Calculated properties

We ran DFT (PBEsol) on CsK$_{2}$TlF$_{4}$ (cesium potassium thallium fluoride) (#8) and found that its average high-frequency dielectric constant is 2.635 and its n$_{avg}$ (long-wavelength limit, mean over directions) is 1.623.

We ran HISS on Ca2La4Pd3Pt3 (I4/mmm) and found that its near-Fermi-level density of states (DOS, window half-width ≈ 0.4 eV) is 0.451 states/eV per atom and its excess enthalpy over a mechanical mixture of P4/mmm CaLa$_{2}$Pd$_{3}$ and P4/mmm CaLa$_{2}$Pt$_{3}$ is -14.97 meV atom⁻¹.

We ran DFT (PBEsol) on VTi$_{3}$C$_{4}$ (vanadium titanium carbide) (#65) and found that its formation energy from the elements is -0.84 eV per atom.

We ran hybrid DFT (HSE06) on intermetallic TaRh$_{2}$ (#65) and found that its formation energy from the elements is -0.80 eV per atom.

When ordered CuSn$_{0.5}$Ge$_{0.5}$O$_{3}$ (#25) is calculated with LDA+U (remark: not the ground state), the largest local magnetic moment (spin contribution) is 0.661 μB.

We ran DFT (LDA) on Sr2STe (R-3m) and found that its computed VBM–CBM gap is 1.30 eV.

We ran DFT (r2SCAN) on SrSnHgO$_{2}$I$_{2}$ (#8) and found that its lowest optical-branch frequency at the BZ center (negative for an imaginary mode) is -43.79 1/cm, its average high-frequency dielectric constant is 5.327 and its n$_{avg}$ (long-wavelength limit, mean over directions) is 2.308.

We ran SCAN on intermetallic Ta$_{2}$ZnAl (#139) (on the lattice of Ta2AuAl) and found that its computed VBM–CBM gap is 0.00 eV.

We ran DFT (PBEsol) on InSb$_{2}$S (#2) and found that its modulus of rigidity (Hill average) is 17.37 GPa, its isotropic Young's modulus in the Voigt–Reuss–Hill (VRH) scheme is 42.60 GPa, its VRH Poisson's ratio is 0.226, its polycrystalline longitudinal sound velocity is 2.863 km s⁻¹, its isotropic aggregate V$_{S}$ is 1.703 km s⁻¹ and its Debye temperature Θ$_{D}$ from the average sound velocity is 187.0 K.

We ran MACE-MPA-0 (machine-learned potential) on Ba6MgZnSe8 (R32) (remark: without LO-TO splitting) and found that its top zone-centre optical mode is 343 1/cm.

We ran hybrid DFT (HSE06) on 2-MnP4 (P-1) (+1% biaxial strain in the (010) plane) and found that its computed minimum direct energy gap is 1.813 eV, its strain energy per atom is 3.527 meV atom⁻¹ and its average in-plane stress (tensile positive) is 3.846 GPa. In the lab, unstrained MnP4 (monoclinic 8-layer (8L), C2/c) shows a band gap of 0.28 eV (single crystal, thermal gap, twice the resistivity activation energy, resistivity vs temperature).

When LuAlBr$_{4}$Cl$_{2}$ (#5) is calculated with GAM, the harmonic average of the effective mass of holes over crystal directions is 2.008 m_e.

We ran DFT (PBEsol) on SrTaNO$_{2}$ (#99) (remark: doubtful) and found that its low-frequency dielectric constant is 49.8. In experiments on SrTaNO2 (alloy, I4/mcm), the static permittivity is 80 (film, capacitance).

We ran DFT (PBEsol) on Ca$_{2}$Ga$_{4}$SO$_{7}$ (#160) and found that its Debye temperature Θ$_{D}$ from the average sound velocity is 365.7 K.

We ran DFT (PBEsol) on intermetallic MoNi$_{6}$Zn (#123) (on the lattice of MoPd6Zn) (remark: without LO-TO splitting) and found that its top zone-centre optical mode is 186 1/cm.

We ran DFT (r2SCAN) on HgSnF$_{6}$ (mercury tin fluoride) (#148) and found that its formation energy from the elements is -2.29 eV per atom.

When Cu3Ti-type Cu$_{3}$Sn (+1.6% biaxial strain in the (001) plane) is calculated with DFT (r2SCAN) (remark: without LO-TO splitting), the top zone-centre optical mode is 208 1/cm.

We ran r2SCAN+D3(BJ) on ordered TiS$_{2}$Br$_{1.5}$Cl$_{0.5}$ (#1) and found that its formation energy from the elements is -1.31 eV per atom.

We ran hybrid DFT (HSE06) on ordered Hg$_{0.25}$Zn$_{0.5}$Cd$_{0.25}$Te (#6) and found that its frequency of the highest optical mode at Γ in the computed cell is 175.5 1/cm and its excess enthalpy over a mechanical mixture of Pmm2 HgZn$_{3}$Te$_{4}$ and Pmm2 HgCd$_{3}$Te$_{4}$ is 3.810 meV atom⁻¹.

We ran HSE12 on stannite BeCu$_{2}$SnS$_{4}$ and found that its computed minimum direct energy gap is 1.766 eV.

We ran DFT (PBEsol) on intermetallic TaTiCo$_{4}$Al$_{4}$ (#65) and found that its near-Fermi-level density of states (DOS, window half-width ≈ 0.4 eV) is 0.821 states/eV per atom, its degree of spin polarisation around E$_{F}$ is -35.77 %, its modulus of rigidity (Hill average) is 79.45 GPa, its isotropic Young's modulus in the Voigt–Reuss–Hill (VRH) scheme is 205.7 GPa, its frequency of the highest optical mode at Γ in the computed cell is 361.2 1/cm and its largest local magnetic moment (spin contribution) is 1.374 μB.

We ran DFT (LDA) on Ga$_{2}$AlNP$_{2}$ (#44) (-2% biaxial strain in the (001) plane) and found that its computed minimum direct energy gap is 0.148 eV.

We ran B3LYP on Mg$_{3}$BeSTe$_{3}$ (#160) and found that its atomic volume is 28.6 A^3/atom.

When ordered In$_{0.6}$Ga$_{0.2}$Al$_{0.2}$P (#8) is calculated with DFT (PBEsol), the formation energy from the elements is -0.31 eV per atom.